Compound; Space group; Case; Theory; Computed minimum direct energy gap [eV]; lab value
BeLiAs; P4/nmm; in the LiBeP lattice; GW (G0W0 from PBE); 2.017; -
hexagonal LiI; -; -; PBE0; 6.155; LiI (P63mc): optical gap 6.12 eV (film, exciton spectrum)
MgZnO2; P-6m2; -1% uniaxial strain along [1-100]; HSE06@PBE; 3.831; MgZnO2 (alloy, P63mc): band gap 4.5 eV (film)
rutile-type SiO2; -; +1% strain applied along the [110] axis; HSE06@PBE; 7.438; unstrained SiO2 (P42/mnm): optical gap 8.75 eV (single crystal, 290 K, optical absorption threshold)
scheelite-type MoBaO4; I41/a; under 3 GPa; DFT-PBEsol; 4.020; MoBaO4 (scheelite, I41/a) at ambient pressure: optical gap 4.3 eV (powder, solid-state synthesis at 900 C, crystallite size 154 nm, UV-Vis absorption)
3C-SiC; -; -1.2% biaxial strain parallel to (001); GW (G0W0 from PBE); 5.621; unstrained SiC (cubic, F-43m): smallest direct gap 6.0 eV (300 K)
tetragonal PtS; -; +1.5% strain applied along the [001] axis; HSE06@PBE; 1.462; unstrained PtS (P42/mmc): optical gap 0.8 eV (298 K)
anti-CdCl2-type Cs2O; R-3m; -; DFT-PBEsol; 1.493; smallest direct gap 2.2 eV (powder, 4.2 K, optical absorption)